anduoite (ruthenium diarsenide) (+2.4% biaxial (001) strain at constant perpendicular cell length) was studied in MS2 (remark: doubtful: the k-points may have missed a band edge, or a crossing of bands), where its calculated band gap Eg equals 0.62 eV. Measurements on unstrained RuAs2 (Pnnm) find an optical gap of 0.8 eV (powder, 295 K, approximate, diffuse reflectance). Gd2Pd2Pb (No. 127) was studied in r²SCAN, where its D(E) averaged from about 0.2 eV below to about 0.2 eV above EF equals 0.502 states/eV per atom, its near-EF spin polarization equals 23.88 % and its largest on-site spin moment equals 6.850 Bohr magnetons. Sr3HfTi2O9 (No. 65) was studied in PBEsol, where its maximum first-shell bond length around oxygen equals 2.048 Å. Within PET-OMAD-S (machine-learned potential), aluminum diboride (No. 191) (+2.25% biaxial (10-10) strain at constant perpendicular cell length) is found to have a ΔE vs. the undeformed cell of 11.89 meV atom⁻¹ and a mean biaxial stress (tension positive) of 9.313 GPa. Ge8Si7C (No. 8) (uniaxial strain ε = -0.8% along [001]) was studied in GFN1-xTB (tight binding) (remark: doubtful: so small a gap may close between the k-points), where its calculated band gap Eg equals 0.05 eV. Ag2Cu3NiSn2 (R3m) (at 1.5 GPa) was studied in AM05, where its D(E) averaged from about 0.2 eV below to about 0.2 eV above EF equals 0.343 states/eV per atom. GaAlP2 (No. 8) (uniaxial strain ε = +1.2% along [010]) was studied in SevenNet-l3i5 (machine-learned potential), where its ΔE vs. the undeformed cell equals 1.017 meV atom⁻¹ and its σ (uniaxial, tension positive) equals 1.305 GPa. ZrNbSi2 (No. 47) was studied in LDA, where its volume per atom equals 16.1 Å3/atom. Ti3Ga (No. 139) was studied in LDA, where its enthalpy of formation equals -0.36 eV/atom. Within MEAM (force field), CoCu (No. 8) is found to have a Voigt–Reuss–Hill shear modulus of 67.38 GPa, a Young's modulus (Voigt–Reuss–Hill average) of 179.0 GPa, a Poisson's ratio (Hill) of 0.328, a polycrystalline P-wave velocity of 5.483 km s⁻¹, a transverse elastic wave velocity in the polycrystal of 2.771 km s⁻¹ and an elastic Debye temperature θD of 408.7 K. wurtzite tin carbide (No. 186) (from an initial WZ structure) was studied in LDA (remark: doubtful: it includes the strain energy of another functional's geometry), where its enthalpy of formation equals 0.78 eV/atom. Within PBEsol, β-tin (No. 141) ((001) in-plane biaxial strain of +1.5%) is found to have a volume per atom of 27.2 Å3/atom. When unstrained Sn (I41/amd) is measured, the volume is 27.05 Å³/atom (diffraction). Within revPBE, PdNi (No. 166) (uniaxial strain ε = -1.5% along [11-20]) is found to have a D(E) averaged from about 0.2 eV below to about 0.2 eV above EF of 1.597 states/eV per atom, an average electron speed at the Fermi level of 2.842 10⁵ m/s, a near-EF spin polarization of -77.90 % and a largest on-site spin moment of 0.838 Bohr magnetons. In2NP (No. 187) was studied in rev-vdW-DF2 (remark: doubtful), where its D(E) averaged from about 0.2 eV below to about 0.2 eV above EF equals 0.205 states/eV per atom. B20 NiSi (P213) (-1.6% biaxial strain in the (001) plane) was studied in LDA, where its D(E) averaged from about 0.2 eV below to about 0.2 eV above EF equals 0.310 states/eV per atom, its ΔE vs. the undeformed cell equals 2.501 meV atom⁻¹ and its mean biaxial stress (tension positive) equals -2.004 GPa. Within PET-OMat-S (machine-learned potential), Si6CGe5 (P3m1) (-0.8% biaxial strain in the (0001) plane) is found to have a volume per atom of 19.7 Å3/atom. NbReS2Se2 (R3m) (at 1 GPa) was studied in PBE+D3(BJ), where its volume per atom equals 18.3 Å3/atom. Within PBE+D3(BJ), antimony telluride (No. 62) (uniaxial strain ε = -1.2% along [001]) (remark: doubtful) is found to have a directionally averaged hole effective mass (harmonic mean) of 0.720 m₀. As measured, unstrained Sb2Te3 (R-3m) has a hole mass of 0.34 m_e (300 K). Bi3As5 (No. 160) (at a pressure of 3 GPa) was studied in TPSS, where its calculated band gap Eg equals 0.00 eV. bismuth ferrite (No. 161) ((0001) in-plane biaxial strain of +1%) was studied in LDA+U (remark: not the ground state), where its net spin moment equals 1.00 μ_B/atom. Experimentally, BiFeO3 (perovskite) has a saturation moment per atom of 0.01 μB (in a saturating field, 5 K, weak ferromagnetism of canted antiferromagnet, epitaxial film, SQUID magnetometry). Within HSE03, scandium tantalate (No. 15) is found to have a calculated Eg (direct) of 5.257 eV. WMoO6 (No. 99) was studied in r²SCAN (remark: doubtful), where its conduction-band effective mass equals 0.25 m₀. Within PBE, Na2PtH4 (No. 139) ((100) in-plane biaxial strain of -3%) is found to have a calculated Eg (direct) of 2.234 eV. Within PBEsol, cinnabar-phase mercury selenide (No. 152) is found to have a calculated band gap Eg of 0.00 eV. In experiments on HgSe (F-43m), the band gap is 0.0 eV (zero-gap material).